{"formula": "Mg2LiInS4", "sg": "I-42m", "xc": "MACE-MPA-0 (machine-learned potential)", "remark": "without LO-TO splitting", "top zone-centre optical mode [1/cm]": 349}
{"formula": "Ag2ScF5", "sg": "Immm", "xc": "PBEsol", "remark": "without LO-TO splitting", "top zone-centre optical mode [1/cm]": 514}
{"formula": "LaPd4Zn", "sg": "Cmmm", "case": "under biaxial strain of -1.5% in the (100) plane", "xc": "PET-OMat-S (machine-learned potential)", "remark": "without LO-TO splitting", "top zone-centre optical mode [1/cm]": 251}
{"formula": "AgMnO2", "sg": "C2/m", "xc": "HSE06", "remark": "not the ground state; without LO-TO splitting", "top zone-centre optical mode [1/cm]": 670}
{"formula": "rh-In2O3", "observed": "highest zone-centre phonon = 590 cm⁻¹ (the highest Raman-active mode, of Eg symmetry, at room temperature, by Raman scattering, on a powder)", "xc": "r²SCAN", "remark": "without LO-TO splitting", "top zone-centre optical mode [1/cm]": 611}
{"formula": "AgBiSTe", "sg": "R3m", "case": "lattice parameters set to NaBiSTe values", "xc": "PBEsol", "remark": "without LO-TO splitting", "top zone-centre optical mode [1/cm]": 182}
{"formula": "La4Co2Zn2BC", "sg": "I4/mmm", "xc": "r²SCAN", "remark": "without LO-TO splitting", "top zone-centre optical mode [1/cm]": 763}
{"formula": "AlPt2Zn2Ga2", "sg": "R-3m", "xc": "PBEsol", "remark": "without LO-TO splitting", "top zone-centre optical mode [1/cm]": 276}
{"formula": "ZnCrF6", "sg": "R-3", "case": "+2.4% uniaxial strain along [0001]", "xc": "r²SCAN", "remark": "without LO-TO splitting", "top zone-centre optical mode [1/cm]": 639}
{"formula": "AgCr4NiS8", "sg": "F-43m", "xc": "r²SCAN", "remark": "doubtful; without LO-TO splitting", "top zone-centre optical mode [1/cm]": 405}
{"formula": "Rb2LiAsF6", "sg": "Fm-3m", "xc": "r²SCAN", "remark": "without LO-TO splitting", "top zone-centre optical mode [1/cm]": 468}
{"formula": "Mn2FeNi", "sg": "Pmm2", "xc": "PBEsol", "remark": "without LO-TO splitting", "top zone-centre optical mode [1/cm]": 335}
{"formula": "SrCa2S3", "sg": "P-3m1", "xc": "MACE-MPA-0+D3(BJ) (machine-learned potential)", "remark": "without LO-TO splitting", "top zone-centre optical mode [1/cm]": 313}
{"formula": "Na2MgBrClI2", "sg": "Immm", "xc": "r²SCAN", "remark": "without LO-TO splitting", "top zone-centre optical mode [1/cm]": 347}
{"formula": "SrZrAu2", "sg": "P4/mmm", "case": "on the lattice of SrZrPd2", "xc": "HSE06", "remark": "without LO-TO splitting", "top zone-centre optical mode [1/cm]": 166}
{"formula": "MgBePH", "sg": "P3m1", "xc": "HSE06", "remark": "without LO-TO splitting", "top zone-centre optical mode [1/cm]": 1534}
{"formula": "MgIrAgAl", "sg": "F-43m", "xc": "HSE06", "remark": "without LO-TO splitting", "top zone-centre optical mode [1/cm]": 310}
{"formula": "CuFeSe2", "sg": "P-4m2", "case": "on the lattice of MnFeSe2", "xc": "rVV10", "remark": "without LO-TO splitting", "top zone-centre optical mode [1/cm]": 273}
{"formula": "Ga3Al3P2Sb4", "sg": "P3m1", "xc": "PBEsol", "remark": "without LO-TO splitting", "top zone-centre optical mode [1/cm]": 413}
{"formula": "Cd3SbClI2", "sg": "Pm", "xc": "MACE-MPA-0 (machine-learned potential)", "remark": "without LO-TO splitting", "top zone-centre optical mode [1/cm]": 168}
{"formula": "TlGaSSe", "sg": "P63mc", "case": "under biaxial strain of +1.2% in the (0001) plane", "xc": "r2SCAN+D3(BJ)", "remark": "without LO-TO splitting", "top zone-centre optical mode [1/cm]": 285}
{"formula": "PbBr3", "sg": "C2/m", "xc": "r2SCAN+rVV10", "remark": "without LO-TO splitting", "top zone-centre optical mode [1/cm]": 231}
{"formula": "Ga4AlSb5", "sg": "Imm2", "xc": "r²SCAN", "remark": "without LO-TO splitting", "top zone-centre optical mode [1/cm]": 318}
{"formula": "TiZr2", "sg": "P6/mmm", "xc": "HSE06", "remark": "without LO-TO splitting", "top zone-centre optical mode [1/cm]": 195}
{"formula": "CsNaS", "sg": "R-3m", "xc": "PET-OMAD-S (machine-learned potential)", "remark": "without LO-TO splitting", "top zone-centre optical mode [1/cm]": 224}
{"formula": "WTiSi2", "sg": "Imm2", "xc": "PBEsol", "remark": "without LO-TO splitting", "top zone-centre optical mode [1/cm]": 443}
{"formula": "Cd2Zn3O5", "sg": "R3m", "xc": "r²SCAN", "remark": "without LO-TO splitting", "top zone-centre optical mode [1/cm]": 578}
{"formula": "Si3GeO8", "sg": "Pmmm", "xc": "r²SCAN", "remark": "without LO-TO splitting", "top zone-centre optical mode [1/cm]": 946}
{"formula": "Cu2CdSnSeTe3", "sg": "Cm", "case": "-3% uniaxial strain along [010]", "xc": "PBEsol", "remark": "without LO-TO splitting", "top zone-centre optical mode [1/cm]": 202}
{"formula": "SrCuGe3", "sg": "I4mm", "case": "lattice parameters set to SrPtGe3 values", "xc": "r²SCAN", "remark": "without LO-TO splitting", "top zone-centre optical mode [1/cm]": 208}
{"formula": "MgAgF4", "sg": "P21/c", "xc": "HSE06", "remark": "without LO-TO splitting", "top zone-centre optical mode [1/cm]": 483}
{"formula": "TiNbZn2", "sg": "P4/mmm", "xc": "rev-vdW-DF2", "remark": "without LO-TO splitting", "top zone-centre optical mode [1/cm]": 280}